Within vdW-DF-C09, zinc indium selenide (ZnIn2Se4) (P-42m, No. 111) is found to have a mean atomic volume of 26.6 Å^3/atom. In experiments on ZnIn2Se4 (I-4), the volume is 26.60 Å³/atom (diffraction).
IrCo4Ni (C2) was studied in PBEsol, where its mean atomic volume equals 11.1 Å^3/atom.
Within PET-OMAD-S (machine-learned potential), Ta4GaGeC2 (Amm2, No. 38) is found to have a mean atomic volume of 14.0 Å^3/atom.
Y9Al3SO2 (P-3m1, No. 164) was studied in PBEsol, where its mean atomic volume equals 22.2 Å^3/atom.
Ca2Ag (P-62m) was studied in r²SCAN, where its mean atomic volume equals 30.7 Å^3/atom.
intermetallic PdInPb (Ima2, No. 46) was studied in PBEsol, where its mean atomic volume equals 21.3 Å^3/atom.
strontium copper indium selenide (SrCuInSe3) (P21/m, No. 11) was studied in MACE-MPA-0 (machine-learned potential), where its mean atomic volume equals 25.2 Å^3/atom.
Mg2AgGaSe4 (I-42m) was studied in HSE06, where its mean atomic volume equals 25.8 Å^3/atom.
Within PBEsol, RhZnSn (F-43m) is found to have a mean atomic volume of 18.4 Å^3/atom.
intermetallic Pd2AuAg2In2 (C2/m, No. 12) was studied in MACE-MPA-0 (machine-learned potential), where its mean atomic volume equals 18.4 Å^3/atom.
Zn3TeSe2 (I212121) was studied in PBEsol+D3, where its mean atomic volume equals 21.7 Å^3/atom.
Within PBEsol, intermetallic VCoPtPd (I-4m2, No. 119) (remark: doubtful) is found to have a mean atomic volume of 13.1 Å^3/atom.